First-principles data

Formula  Space group  Case  experimental value  Method  Remark  Result
monoclinic Ag1 Al2 Na1 O4  P2<sub>1</sub>  -  -  r2SCAN+rVV10  -  B<sub>0</sub> 105 GPa
tetragonal Be1 H2  P4<sub>2</sub>/mnm  -  -  DD-RSH-CAM  -  calculated difference between the lowest direct and fundamental band gaps (E<sub>dir</sub> − E<sub>g</sub>) in DD-RSH-CAM 1.29 eV
A15 Mo<sub>3</sub>Ir  -  (110) surface plane  -  r²SCAN  -  workfunction 4.30 eV
hexagonal Ir3 Ti2 Zr3  P6<sub>3</sub>/mcm  -  -  anisotropic Eliashberg theory in r2SCAN  -  r2SCAN superconducting critical temperature from the anisotropic Eliashberg equations 3.0 K
orthorhombic Al5 Ga2 P5 S3  Cmc2<sub>1</sub>  -  -  r2SCANh  -  net magnetization 0.00 Bohr magnetons per atom
cubic Ca1 Mn3 O4  Pm-3m  -  -  r2SCAN+U  -  net magnetization 0.00 Bohr magnetons per atom
cubic N4 Ti3 W1  Pm-3m  -  -  r²SCAN  -  E<sub>f</sub> -1.44 eV/atom
ScZrN2  P4/mmm  (110) surface  -  r²SCAN  -  surface energy γ 1.50 J m⁻²
rhombohedral As1 Be1 In1 Te1  R3m  -  -  evGW0 from r2SCAN  -  E<sub>g</sub>^dir (evGW₀) 1.91 eV
monoclinic ordered AgInTe<sub>0.5</sub>S<sub>1.5</sub>  C2  -  -  r2SCAN+rVV10  -  mean atomic volume 26.2 Å^3/atom
cubic Ag2 Bi1 Ni3 O8  P4<sub>3</sub>32  -  -  r2SCAN+U  -  mean atomic volume 12.1 Å^3/atom
cubic Co8 La3  Im-3m  -  -  a learned potential, Reuss's bound at 300 K, on a structure that the potential relaxed and DFT didn't  -  MLFF Reuss bound on the bulk modulus at T = 300 K 84.4 GPa
tetragonal Ga2 Ge1 Sc1  P4/mmm  (212) surface plane  -  r²SCAN  -  surface energy γ 0.81 J m⁻²
rhombohedral In2 Sb1 Te1  R-3m  -  -  r2SCAN+rVV10  -  crystallographic density D<sub>x</sub> 6.97 g cm⁻³; energy relative to competing phases 67 meV per atom; E<sub>coh</sub> 2.90 eV/atom; total DOS at the Fermi energy 0.24 per eV per atom
LiAlGe2Si5As2  P3m1  -  -  r²SCAN  -  calculated band gap 0.00 eV
Cu2HgTiTe4  P-42m  -  -  r²SCAN  -  crystallographic density D<sub>x</sub> 6.30 g cm⁻³; energy relative to competing phases -14 meV per atom; E<sub>coh</sub> 3.18 eV/atom
trigonal Ga3 S4  P-3m1  spin-orbit: if heavy  -  r2SCAN with the coupling to phonons  -  Sommerfeld coefficient γ (r2SCAN, SOC-corrected where applicable) 17.07 mJ/(mol K²)
InAl3Sb4  P3m1  (11-21) surface  -  r2SCAN+rVV10  -  surface energy γ 0.69 J m⁻²
hexagonal O4 Sn1 Sr2  P-62m  (10-10) surface plane  -  r²SCAN  -  E<sub>vac</sub> − E<sub>VBM</sub> 5.60 eV
cubic Al1 N1  P4<sub>3</sub>32  -  Al1 N1 (P63mc): volume 10.43 Å³/atom (diffraction)  r²SCAN  -  mean atomic volume 16.2 Å^3/atom
KCuO  Cmcm  -  -  r²SCAN  -  B<sub>0</sub> 29 GPa
LaNiO  R-3m  -  -  r²SCAN  -  shear modulus 37 GPa; E 100 GPa
tetragonal Cs1 In1 Te2  I4/mcm  temperature: 300  -  Boltzmann equation in the hybrid HSE06  -  average lattice thermal conductivity at 300 K from the Boltzmann transport equation (HSE06) 0.87 W/m-K; min. principal κ<sub>L</sub> (300 K, BTE, HSE06) 0.43 W/m-K; anisotropy factor κ<sub>lat</sub>(max)/κ<sub>lat</sub>(min) at T = 300 K from the BTE with the HSE06 hybrid functional 4.06; mean frequency-normalised phonon linewidth at 300 K from HSE06 Boltzmann transport 3.23 %; relative weight of the Wigner coherence term in κ<sub>lat</sub> at 300 K (BTE with the HSE06 hybrid functional) 7.25 %
Al4Sb3As  P-43m  -  -  DD-r2SCANH with spin-orbit coupling  -  DD-r²SCANH direct–fundamental gap difference E<sub>g</sub>,dir − E<sub>g</sub> 0.15 eV
Cs3KGe  I-43m  (411) surface  -  r²SCAN  -  surface energy γ 0.10 J m⁻²
orthorhombic O4 Sb1 Ta1  Pna2<sub>1</sub>  -  -  r2SCAN+rVV10 with the gap of HSE06, with independent particles  -  k (film, λ = 193 nm) 1.45; thin-film refractive index (n) at λ = 193 nm 2.49
Ge2ON2  P63/m  -  -  HSE  -  calculated band gap 4.37 eV
rhombohedral La3 O6 Sn1  R-3  -  -  HSE  -  calculated min. direct gap 3.43 eV; calculated band-gap energy (incl. SOC) 3.29 eV
cubic Fe1 Sc1  Pm-3m  -  -  r²SCAN  -  crystallographic density D<sub>x</sub> 4.92 g cm⁻³; energy relative to competing phases 237 meV per atom; E<sub>coh</sub> 4.23 eV/atom; total DOS at the Fermi energy 1.45 per eV per atom
tetragonal Cs1 Er1 O2  I-42d  -  -  PBE0  4f levels left out  calculated min. direct gap 5.25 eV
HfZrO  P21/c  (111) surface  -  r²SCAN  -  workfunction 3.11 eV
La3RuN5  I4/mcm  (111) surface  -  r2SCAN+rVV10  -  workfunction 2.81 eV